Simulation summary

rMS-RPBEl gives TiC in #194 (under 6 GPa pressure) a cell volume per atom of 10.6 Å³/atom. Experimentally, TiC (Fm-3m) at ambient pressure has a volume of 10.13 Å³/atom (diffraction).
PET-OMAD-S (machine-learned potential) gives TiPt in #198 a ΔE<sub>f</sub> of -0.84 eV per atom.